Task: estimate the a Pourbaix diagram (r²SCAN+rVV10, with tabulated energies of ions and oxides) result for triclinic Ga4Hg3Se9 in P1.
Answer: maximum fraction of atoms other than O and H dissolved or released as gas at pH 1 between −0.7 and 0.7 V 81 %, volume ratio of oxygen-containing solid products to the parent phase at its least stable potential between −0.7 and 0.7 V at pH 1 0.0 and highest energy above the Pourbaix hull at pH 1 for potentials from −0.7 to 0.7 V 0.59 eV atom⁻¹